## Zr6Ag3Al2In intermetallic (Cmmm, No. 65)
PBEsol results
heat of formation: -0.28 eV atom⁻¹

## marcasite-type OsAs2
r2SCAN results
V/N: 17.1 Å³/atom
experiment: volume 16.66 Å³/atom (298 K, diffraction)

## V2CrFe (C2)
HSEsol results
calculated band-gap energy: 0.00 eV

## Cu3Au-type MnNi3, under uniaxial strain of -2% in the [110] direction
PBEsol+DMFT results
calculated band-gap energy: 0.00 eV
experiment: unstrained MnNi3 (ordered fcc, Pm-3m): band gap 0 eV (metallic, no gap)

## gallium aluminum nitride (Ga2AlN3) (I-4m2, No. 119)
r2SCAN results
lattice parameter along the a axis: 3.156 angstrom
unit cell dimension c: 13.35 angstrom
D_calc: 5.205 g cm⁻³
average nearest-neighbor distance: 1.921 angstrom
shortest bond length from N to its first coordination sphere: 1.894 angstrom
longest N–neighbour distance in the first coordination sphere: 1.953 angstrom

## Ti6Cd2Cu (Fmmm), +0.75% uniaxial strain along [010]
r2SCAN results
DOS near EF (about ±0.2 eV): 0.747 states/eV per atom

## titanium tin nitride (Ti2SnN) (R-3m, No. 166)
PET-OMAD-S (machine-learned potential) results
c44: 26.51 GPa
Hill-averaged Poisson ratio: 0.370
longitudinal acoustic velocity (polycrystalline average): 5.339 km/s
transverse elastic wave velocity in the polycrystal: 2.427 km/s
θD from elastic constants: 336.9 K

## Cd2GeSiAs4 (I-42m, No. 121)
r2SCAN results
DOS near EF (about ±0.4 eV): 0.176 states/eV per atom
max. Γ phonon freq. (computed cell): 382.6 1/cm

## lanthanum cobalt germanide (LaCo2Ge2) (I4/mmm, No. 139)
HSE06 results
DOS near EF (about ±0.4 eV): 0.290 states/eV per atom
max. Γ phonon freq. (computed cell): 293.1 1/cm

## Ti3WN2 (Imm2)
PET-OMat-S (machine-learned potential) results
heat of formation: -1.05 eV atom⁻¹

## titanium zinc silicide (Ti3Zn2Si) (P4/mmm, No. 123)
HSE06 results
DOS near EF (about ±0.2 eV): 0.562 states/eV per atom
G_Hill: 54.36 GPa
Hill Young's modulus EH: 142.1 GPa
c11: 175.1 GPa
c12: 107.6 GPa
c13: 88.14 GPa

## calcium zinc oxide (Ca2ZnO3) (Immm, No. 71)
LDA results
conduction-band effective mass: 0.60 m_e